Calculated properties

compound	space group	system	theory	ν_H	longitudinal sound velocity v_l (polycrystalline) [km/s]	S-wave velocity of the polycrystalline material [km/s]	Debye temperature from elastic constants [K]	measured
wolfram	Im-3m, cubic	-	GGA-PBEsol	0.291	5.236	2.844	377.3	Poisson's ratio = 0.28 (polycrystal, 295 K), longitudinal speed of sound = 5.41 km/s (bulk (plate) velocity, drawn), transverse speed of sound = 2.9 km/s, Debye temperature = 400 K (bcc)
ScTiAu2	Pmm2, orthorhombic	superlattice, 1/1 stacking	HSE	0.399	3.716	1.523	195.2	-
LiLuPdGe	F-43m, cubic	-	GGA-PBEsol	0.307	4.178	2.203	290.8	-
Ta3Te	Pm-3n, cubic	-	PET-MAD-S 1.6 (machine-learned potential)	0.284	4.404	2.419	305.4	-
WCo4Cu	F-43m, cubic	-	EAM (force field)	0.324	5.032	2.567	370.6	-
CrFeGe2	Fm-3m, cubic	-	MACE-MPA-0 (machine-learned potential)	0.409	3.491	1.371	197.0	-
cubic perovskite yttrium monoaluminate	Pm-3m, cubic	-	SevenNet-l3i5 (machine-learned potential)	0.244	8.285	4.819	731.9	YAlO3 (perovskite structure, Pnma): longitudinal speed of sound = 8.12 km/s (polycrystal), transverse speed of sound = 4.57 km/s (polycrystal)
RbBaP	F-43m, cubic	-	PET-OMat-S (machine-learned potential)	0.366	3.074	1.415	138.8	-
YLa3O	Pm-3m, cubic	-	SevenNet-l3i5 (machine-learned potential)	0.369	3.475	1.583	174.6	-
CoNi3S4	P-43m	-	GGA-PBEsol	0.303	4.522	2.402	318.5	-